rhombohedral K₂Zr(BO₃)₂ [R3̄m, rhombohedral] | r²SCAN+rVV10 | bulk elastic modulus 85 GPa
MnO(OH) [Pnma] | r²SCAN+U | bulk elastic modulus 96 GPa [experiment: bulk modulus 84 GPa (powder, energy-dispersive XRD in a multi-anvil press)]
monoclinic Tl₂TeCl₆ [P2₁/c, monoclinic] | r²SCAN+rVV10 | bulk elastic modulus 19 GPa
orthorhombic CsTlHgF₆ (cesium thallium mercury fluoride) [Pmmm, orthorhombic], non-spin-polarized | r²SCAN+rVV10 | bulk elastic modulus 29 GPa